With DFT-LDA, we obtain for Sr2HfSnO6 (C2/m, no. 12) an E_f of -3.2 eV/atom.
With vdW-DF-cx, we obtain for ordered Na2Se2.5S0.5 (Cm, no. 8) a V/N of 24 Å3/atom.
Calculations on palladium (001) (Fm-3m, no. 225) (film thickness 5.9 Å) with DFT (PBE) yield a work function φ of 5.1 eV. Experiment gives Pd (Fm-3m) a work function of 5.22 eV (polycrystal, photoelectric effect).
With DFT (PBE), we obtain for the (100) surface of BiAlO3 (C2/m) (11.8 Å film) a CBM depth below vacuum of 3.4 eV.
With PW91, we obtain for Ta3Mo2C5 (Immm, no. 71) a density of states within about 0.4 eV of the Fermi energy of 0.460 states/eV per atom.
With PET-OMat-S+D3(BJ) (machine-learned potential), we obtain for a sheet of W2MoS4Se2 (Cm) (1 layer) an E_f of -0.7 eV/atom.
Calculations on the point defect Li_Ag in L12 AgAu3 (Pm-3m, no. 221) (substituted fraction x = 1/8) with DFT-LDA (remark: doubtful: it includes the strain energy of another functional's geometry) yield a substitution energy E_sub of -1.2 eV.
Calculations on the neutral point defect V_Te (site 2 of 2) in zinc telluride (P6_3mc, no. 186) (Te-rich limit, 32-atom supercell) with DFT (PBEsol) yield a formation enthalpy of 3.1 eV.
With DFT (PBE), we obtain for the (010) surface of Ta3CN2 (Imm2) (9.0 Å film) a work function φ of 4.7 eV.
With DFT (PBE), we obtain for the neutral point defect V_Si (site 1 of 3) in Sn2CSi5 (Cmm2, no. 35) (simulation box of 32 atoms) a calculated HOMO-LUMO gap of 0.000 eV.
With DFT (PBEsol), we obtain for a sheet of In3AlGa2Se6 a mean nearest-neighbor separation of 2.543 Å, a thickness between the outermost atoms of 5.102 Å, a unit cell dimension a of 6.685 Å, an average distance between Ga and its 4 nearest neighbours of 2.536 Å and an average distance between Al and its 4 nearest neighbours of 2.511 Å.
With HSE06+D3(BJ), we obtain for the (110) surface of LiAsSe2 (C2/m) (16.3 Å film) a calculated E_g of 0.5 eV. As measured, bulk LiAsSe2 (Cc) has a band gap of 1.11 eV (powder).